How well do first-principles methods describe terlinguaite (Hg2OCl)?

### Volume
| source | value | notes |
|---|---|---|
| r2SCAN | 20.75 Å³/atom | calculated |
| r²SCAN+rVV10 | 20.26 Å³/atom | calculated |
| PBE | 21.91 Å³/atom | calculated |
| HSE06 | 21.07 Å³/atom | calculated |
| measured | 20.11 Å³/atom | diffraction |
| measured | 20.13 Å³/atom | diffraction |
| measured | 20.19 Å³/atom | diffraction |

### Density
| source | value | notes |
|---|---|---|
| HSE06 | 8.92 g/cm³ | calculated |
| PBE | 8.58 g/cm³ | calculated |
| r²SCAN+rVV10 | 9.28 g/cm³ | calculated |
| r2SCAN | 9.05 g/cm³ | calculated |
| measured | 9.31 g/cm³ | terlinguaite, X-ray |